First-principles data

| compound | space group | system | theory | remark | calculated smallest valence-to-conduction band gap at the same k-point [eV] | observed |
|---|---|---|---|---|---|---|
| HfSH2 | I4mm | - | HSE06 hybrid DFT | - | 1.810 | - |
| ZnGaNO | Pmc21 | on the lattice of ZnAlNO | AM05 | - | 1.492 | - |
| γ-Sr2GeSe4 | - | ε_biax = -0.75% in the (001) plane | r2SCANh | - | 2.714 | unstrained Sr2GeSe4 (Ama2): band gap = 2.0 eV (optical) |
| CsKBrI | R3m, #160 | -1% uniaxial deformation along [0001] | HSE06 hybrid DFT | - | 4.811 | - |
| LuBS3 | C2/m, #12 | - | TASK | - | 2.757 | - |
| NaLiSO4 | I-4, #82 | at the lattice parameters of NaLiSeO4 | HSE06 hybrid DFT | - | 7.057 | - |
| gamma-Ge3N4 | - | +2% uniaxial deformation along [001] | WC | - | 1.952 | - |
| PtN2O2 | R-3m, #166 | at p = 3 GPa | HSE06 hybrid DFT | - | 4.026 | - |
| LiScAuAl intermetallic | F-43m, #216 | - | GW (G0W0 from r2SCAN) | - | 1.496 | - |
| BiSBr | P6_3mc, #186 | at the lattice parameters of BiSeBr | HLE17 | - | 2.279 | BiSBr (Pnma): smallest direct gap = 1.97 eV (nanostructure, diffuse reflectance) |
| beryllium zinc telluride BeZn3Te4 | P-43m, #215 | - | TASK | - | 3.012 | - |
| scandium zirconium tantalum oxide ScZrTaO6 | P4_2nm, #102 | - | r2SCAN meta-GGA | - | 3.931 | - |
| TiSiC2 | P-4m2, #115 | at p = 3 GPa | HSE06 hybrid DFT | - | 1.539 | - |
| Ag2CdHfSe2Te2 | Fmm2, #42 | - | AM05 | - | 0.852 | - |
| Zn2GeO4 | Pbam | - | HSE06 hybrid DFT | - | 3.492 | Zn2GeO4 (R-3): band gap = 4.9 eV (300 K) |
| HfPbGe2O8 | C2/m, #12 | - | GGA-PBEsol | - | 1.013 | - |
| GaAl2BP4 | R3m, #160 | ε_biax = +1.2% in the (0001) plane | HSE06 hybrid DFT | - | 1.678 | - |
| In2C3N6 | C2/m, #12 | - | evGW0@r2SCAN | - | 3.174 | - |
| costibite CoSbS | Pmn2_1, #31 | - | HSE06 hybrid DFT | doubtful | 1.208 | CoSbS (Pbca): band gap = 0.69 eV (undoped, from high-temperature resistivity, Arrhenius fit of resistivity) |
| PbO2 | P42/mnm | on the lattice of SnO2 | r2SCAN meta-GGA | - | 0.624 | - |
| molybdenum telluride MoTe2 | P-6m2, #187 | - | mBJ | - | 1.081 | MoTe2 (P63/mmc): smallest direct gap = 1.03 eV (room-temperature photoluminescence) |
| tin scandium sulfide Sn2Sc2S5 | P-3m1, #164 | - | HSE06 hybrid DFT | - | 1.118 | - |
| ScGaN2 | R3m | on the lattice of ScAlN2 | HSE06 hybrid DFT | - | 3.595 | - |
| Rb3BAs2 | C2/c | at 4.5 GPa | HSE06 hybrid DFT | - | 2.428 | - |